Computed values

At the PBEsol level, IrRu₃ [Pmm2] (+1.5% biaxial strain in (010), no Poisson relaxation) shows a density of states within about 0.2 eV of the Fermi level of 0.818 states/eV per atom, a mean Fermi velocity of 5.740 10⁵ m/s, an energy relative to the unstrained cell of 15.40 meV/atom and a mean in-plane stress, positive in tension of 11.81 GPa.
Experiment gives CdS (P63mc) a volume of 25.12 Å³/atom (diffraction). At the optB88-vdW level, wurtzite CdS [P63mc] shows a volume of 26.1 Å³/atom.
At the r2SCAN level, ClMgN₃Zr₂ [P4/mmm] shows a bulk modulus of 165 GPa.
According to r2SCAN, tetragonal tungstia [P4/ncc] (biaxially strained by +1.2% in the (001) plane) has an energy relative to the unstrained cell of 2.009 meV/atom and a mean in-plane stress, positive in tension of 1.853 GPa.
According to PBE+U, CuInO₈W₂ [P2] (remark: doubtful) has a mean electron mass of 2.41 m_e.
According to CHGNet 0.3.0 (machine-learned potential), rhombohedral tetraaluminium tricarbide (+3% biaxial strain in (0001), no Poisson relaxation) has a lowest optical phonon at the zone centre (negative if imaginary) of 58.94 cm⁻¹.
At the AM05 level, Tl2ZnHgBr6 [P4/mmm] (at 4.5 GPa) shows a density of states within about 0.2 eV of the Fermi level of 0.036 states/eV per atom.
According to PET-MAD-S 1.6 (machine-learned potential), cubic spinel cadmium indium oxide (biaxially strained by -1.5% in the (001) plane) has an energy relative to the unstrained cell of 2.624 meV/atom and a mean in-plane stress, positive in tension of -2.015 GPa.
At the SevenNet-l3i5 (machine-learned potential) level, BiO₆Pb₂Ta [I4/m] shows a volume of 15.4 Å³/atom.
According to PBEsol, Hf2ZrGeO8 [Amm2] has a density of 8.296 g/cm³, a mean distance to the nearest neighbour of 1.958 Å, a lattice constant a of 3.578 Å, a lattice constant b of 6.864 Å, a lattice constant c of 10.58 Å and a mean distance from the Ge site to its 4 nearest neighbours of 1.900 Å.
According to WC, a freestanding sheet of HfS₄Se₂Sn₂ (remark: doubtful) has an electron affinity of 5.79 eV.
According to PBE, tantalum(III) nitride (TaN) [P6₃/mmc] has a density of states within about 0.2 eV of the Fermi level of 0.260 states/eV per atom.